Calculated properties

DFT (PBEsol) gives V2Au2Al3Ga (Fmmm) a computed energy gap of 0.0 eV.
DFT (PBEsol) gives the V-Pd-Pt compound VPdPt (#59) a computed energy gap of 0.0 eV.
r2SCAN meta-GGA gives the Mg-Pd-Ga compound MgPdGa (#14) an average of the 13 shortest interatomic distances from the Mg site of 3.034 Å.
r2SCAN meta-GGA gives Co$_3$Si (cobalt silicide) (#194) (uniaxial [1-100] strain of +3%) a near-Fermi-level density of states (DOS, window half-width ≈ 0.2 eV) of 0.955 states/eV per atom, an E$_{strain}$ of 10.54 meV per atom and a uniaxial normal stress (compression negative) of 10.76 GPa.
PET-OMat-S (machine-learned potential) predicts that gallium selenide (#139) has a formation energy per atom of -0.4 eV per atom. Experimentally, GaSe (phase not stated) has a formation enthalpy of -38 kcal/mol (298 K).
MACE-MPA-0 (machine-learned potential) predicts that the Y-Co-Sn compound Y$_3$Co$_3$Sn (#63) has a V/N of 20 Å3/atom.
DFT (PBEsol) gives the Rh-In-Cu compound RhInCu$_2$ (#25) a computed energy gap of 0.0 eV.
HSE06 hybrid DFT predicts that MgZn$_3$Hg$_2$Te$_6$ (magnesium zinc mercury telluride) (#5) ((001) in-plane biaxial strain of -1.6%) has a computed energy gap of 1.5 eV.
r2SCAN meta-GGA gives Sc$_2$In$_3$YSb$_6$ (scandium indium yttrium antimonide) (#156) a formation energy per atom of -0.5 eV per atom.
SOGGA predicts that CoAg6Al (P4/mmm) (remark: doubtful: it includes the strain energy of another functional's geometry) has a formation energy per atom of 0.1 eV per atom.
DFT (PBEsol) gives Cs2RbTaS2Se2 (Cmm2) a formation energy per atom of -1.2 eV per atom.
HSE06 hybrid DFT predicts that yttrium bismuthide (#221) has a computed energy gap of 0.0 eV. Experiment gives YBi (Fm-3m) a band gap of 0 eV (metallic, no gap).
DFT (PBEsol) predicts that Magnéli phase Ti$_9$O$_{17}$ ((010) in-plane biaxial strain of -2%) has a near-Fermi-level density of states (DOS, window half-width ≈ 0.4 eV) of 0.462 states/eV per atom, an E$_{strain}$ of 9.415 meV per atom and an average in-plane stress (tensile positive) of -7.558 GPa.
PET-MAD-S 1.6 (machine-learned potential) predicts that HgSiSe (#156) (P = 2 GPa) (remark: doubtful: it relaxed to a cell whose proportions differ from the given one's by over 8%) has a V/N of 22 Å3/atom.
r2SCAN meta-GGA predicts that Y$_5$Si$_2$O$_{12}$ (#12) has a near-Fermi-level density of states (DOS, window half-width ≈ 0.4 eV) of 0.520 states/eV per atom.
MACE-MPA-0 (machine-learned potential) gives TaCr$_2$B$_4$ (tantalum chromium boride) (#71) a formation energy per atom of -0.6 eV per atom.
HSE06+D3 predicts that C$_{17}$H$_{22}$B$_{10}$ (#2) (P = 2 GPa) has a unit cell dimension a of 6.499 Å, a unit-cell edge length b of 11.37 Å, a lattice constant c of 12.05 Å, a density of 1.391 g/cm³, a ⟨d$_{NN}$⟩ of 1.162 Å and a shortest bond length from B to its first coordination sphere of 1.172 Å. Experiment gives C17H22B10 (P-1) a = 6.971, b = 11.76, c = 12.98 Å (single crystal, 293 K, single-crystal X-ray diffraction, on the paper's own axes).
DFT (PBEsol) predicts that MoPdTe$_4$ (molybdenum palladium telluride) (#14) has a formation energy per atom of -0.2 eV per atom.
DFT (PBEsol) gives LiAg3C4N4S4 (P1) an electron effective mass of 1.32 m_e.
DFT (PBEsol) predicts that Nb$_5$Te$_4$ (niobium telluride) (#87) has a near-Fermi-level density of states (DOS, window half-width ≈ 0.2 eV) of 0.591 states/eV per atom.
TASK gives sinoite (disilicon dinitride oxide) (+3.6% [100]/[010] shear strain) a computed energy gap of 7.4 eV.
DFT (PBEsol) gives the U-Co-Ga compound UCoGa (#189) ((0001) in-plane biaxial strain of +2.4%, no out-of-plane cell relaxation) a magnetic moment of 0.4 μB per atom. Experimentally, unstrained UCoGa (P-62m) has a saturation moment per atom of 0.2167 μB (spontaneous magnetization).
PBEsol+DMFT gives CdCr$_2$VO$_6$ (cadmium chromium vanadium oxide) (#146) (uniaxial [11-20] strain of +3%) a largest lasting magnetic moment of any d shell in the paramagnetic regime of 2.912 μ_B and a largest instantaneous d-shell magnetic moment of 3.057 μ_B.
GW (G0W0@r2SCAN) gives BeCd3S2Se2 (R3m) (on the lattice of BeZn3S2Se2) a computed energy gap of 2.6 eV.